{"compound": "ZnGeN2", "space_group": "R3m", "system": "-1.6% biaxial strain in the (0001) plane", "method": "DFT-PBE", "volume [Å³ per atom]": 11.8, "measured": "unstrained ZnGeN2 (Pna21): volume = 11.40 Å³/atom (diffraction)"}